Calculated properties

GGA-PBEsol predicts that Co<sub>2</sub>FeMnNi (Fmm2) has a longest Co bond length in the first coordination shell of 2.408 Å.
GGA-PBEsol gives V4CoSe8 (C2/m) an electronic DOS in a window of about ±0.4 eV centered on the Fermi energy of 0.757 states/eV per atom, a near-E<sub>F</sub> spin polarization of 6.61 % and a largest local spin magnetic moment μ<sub>spin</sub> of 0.405 μ_B.
GFN1-xTB (tight binding) predicts that As<sub>5</sub>B<sub>6</sub>Sb (Pm) (-3% (100) biaxial strain) has a hole effective mass (harmonic mean over directions) of 0.210 m0, a strain energy per atom of 29.28 meV atom⁻¹ and a mean biaxial stress (tension positive) of -12.10 GPa.
HSE06 hybrid DFT gives Co<sub>2</sub>GeMn (Fm-3m) (+1.6% (001) biaxial strain) an electronic DOS in a window of about ±0.2 eV centered on the Fermi energy of 0.430 states/eV per atom, a near-E<sub>F</sub> spin polarization of -22.45 % and a largest local spin magnetic moment μ<sub>spin</sub> of 3.626 μ_B. In the lab, unstrained Co2GeMn (Fm-3m) shows an ordered moment of 3.61 μB (for Mn, spin moment, neutron scattering).
HSE06 hybrid DFT predicts that GaAlBSb3 (Cm) has a ΔH<sub>f</sub> of 0.0 eV atom⁻¹.
TPSS predicts that Bi<sub>2</sub>S<sub>2</sub>Te (I4/mmm) has an electronic DOS in a window of about ±0.2 eV centered on the Fermi energy of 0.373 states/eV per atom.
HSE06 hybrid DFT gives Co<sub>2</sub>Cr<sub>2</sub>Nb<sub>3</sub>V (Cmmm) an electronic DOS in a window of about ±0.4 eV centered on the Fermi energy of 0.581 states/eV per atom.
GGA-PBEsol gives Cd<sub>2</sub>Pb<sub>3</sub>Te<sub>5</sub> (R-3m) a ΔH<sub>f</sub> of -0.3 eV atom⁻¹.
r2SCAN meta-GGA gives Ca<sub>3</sub>Ir<sub>2</sub>O<sub>6</sub> (R-3c) a cell volume per atom of 12 Å³/atom.
PET-OMat-S (machine-learned potential) gives IrPtSi<sub>2</sub>Sr<sub>2</sub> (P-4m2) a cell volume per atom of 24 Å³/atom.
HSE06 hybrid DFT gives Al<sub>7</sub>As<sub>4</sub>Sb<sub>3</sub> (R3) a cell volume per atom of 25 Å³/atom.
rSCAN predicts that Ag<sub>5</sub>Au<sub>2</sub> (C2/m) (+2% (100) biaxial strain) has an electronic DOS in a window of about ±0.2 eV centered on the Fermi energy of 0.260 states/eV per atom.
r2SCAN meta-GGA predicts that Fe<sub>4</sub>RuTi<sub>5</sub> (P4/mmm) (ε = +2.4% along [110], all other strain components zero) has an electronic DOS in a window of about ±0.2 eV centered on the Fermi energy of 0.207 states/eV per atom, a strain energy per atom of 7.247 meV atom⁻¹ and a uniaxial stress σ (positive in tension) of 8.059 GPa.
GGA-PBEsol predicts that Au<sub>4</sub>Cd<sub>3</sub>Nb<sub>2</sub> (P-3m1) has a calculated energy band gap of 0.0 eV.
GGA-PBEsol predicts that CoMnNi<sub>2</sub>Pd<sub>2</sub> (P2/m) has a polycrystalline P-wave velocity of 5.301 km/s, a polycrystalline transverse sound velocity of 2.679 km/s and a θ<sub>D</sub> from the mean sound velocity of 387.6 K.
DD-r2SCANH predicts that C<sub>10</sub>H<sub>10</sub>O<sub>2</sub>S<sub>2</sub> (C2/c) (biaxially strained by +1.5% in the (010) plane, cell otherwise fixed) has a calculated energy band gap of 6.4 eV.
GW (G₀W₀@r2SCAN) gives BiMoN<sub>3</sub> (Ama2) an E<sub>onset</sub> (α = 10 μm⁻¹) of 1.900 eV, a reflectance R at λ = 589 nm of 36.73 %, an index of refraction at 589 nm of 3.865, an optical extinction coefficient at a wavelength of 589 nm of 0.876, an index of refraction at 193 nm of 2.151 and an optical extinction coefficient at a wavelength of 193 nm of 1.917.
HSE06 hybrid DFT predicts that C<sub>2</sub>UV (Pnma) (uniaxial strain ε = +2.25% along [001]) has an electronic DOS in a window of about ±0.4 eV centered on the Fermi energy of 0.556 states/eV per atom.
PBEsol+SOC gives MgLa2NiIn (P4/mmm) a cell volume per atom of 27 Å³/atom.
r2SCAN+rVV10 predicts that ClCoTe (P2<sub>1</sub>/m) has a Cl-site bond length averaged over the 3 nearest neighbours of 2.385 Å.
r2SCAN meta-GGA predicts that alpha-V2O5 (Pmmn) has a calculated smallest direct gap of 2.372 eV. As measured, it has a smallest direct gap of 2.3 eV (powder, diffuse reflectance).
MACE-MPA-0 (machine-learned potential) gives Co<sub>2</sub>Ni<sub>9</sub>Rh (P4/mmm) (remark: without LO-TO splitting) a highest optical phonon frequency at Γ of 255 cm-1.
GGA-PBEsol predicts that Nb3Ru5Cu4 (Pmmm) has a lowest optical phonon frequency at Γ (imaginary shown as negative) of 95.81 cm-1.
r2SCAN meta-GGA predicts that GeLaRu<sub>2</sub>Si (I4mm) (+2.25% (001) biaxial strain) has an electronic DOS in a window of about ±0.2 eV centered on the Fermi energy of 0.419 states/eV per atom, a strain energy per atom of 16.52 meV atom⁻¹ and a mean biaxial stress (tension positive) of 6.406 GPa.
r2SCAN+rVV10 predicts that Fe<sub>4</sub>Pt<sub>3</sub> (R3) has an electronic DOS in a window of about ±0.2 eV centered on the Fermi energy of 0.601 states/eV per atom, a near-E<sub>F</sub> spin polarization of -53.80 % and a largest local spin magnetic moment μ<sub>spin</sub> of 3.143 μ_B.
DFT-LDA predicts that Al<sub>4</sub>NiSn<sub>2</sub>Y (R-3m) (remark: doubtful: it includes the strain energy of another functional's geometry) has a ΔH<sub>f</sub> of -0.4 eV atom⁻¹.
PET-OMAD-S+D3(BJ) (machine-learned potential) gives GaIn<sub>2</sub>N<sub>3</sub> (P-4m2) a Hill-averaged shear modulus G<sub>H</sub> of 60.65 GPa, an aggregate Young's modulus Y (VRH) of 160.5 GPa, an elastic constant C<sub>11</sub> of 253.2 GPa, an elastic constant C<sub>12</sub> of 71.01 GPa, an elastic constant C<sub>13</sub> of 128.6 GPa and an elastic constant C<sub>33</sub> of 201.0 GPa.
GGA-PBEsol gives Ge<sub>2</sub>HfO<sub>8</sub>Ti (I-4) (biaxially strained by +1.6% in the (001) plane, cell otherwise fixed) a median optical excitation energy of 6.801 eV, a strain energy per atom of 8.737 meV atom⁻¹ and a mean biaxial stress (tension positive) of 9.186 GPa.
HSE06 hybrid DFT gives KRbSeZn (F-43m) (in the unit cell of RbKZnTe) a calculated energy band gap of 2.3 eV.
GGA-PBEsol gives CaFSe (C2/m) a calculated smallest direct gap of 2.511 eV.
rVV10 gives C<sub>24</sub>H<sub>28</sub>N<sub>2</sub>O<sub>4</sub> (C2/c) (at a pressure of 1 GPa) a CBM effective mass of 1.59 m0.
r2SCAN+D3(BJ) gives C<sub>4</sub>H<sub>12</sub>F<sub>4</sub>O<sub>2</sub>S<sub>2</sub>Sn<sub>2</sub> (P-1) (at a pressure of 6 GPa) (remark: without LO-TO splitting) a highest optical phonon frequency at Γ of 3247 cm-1.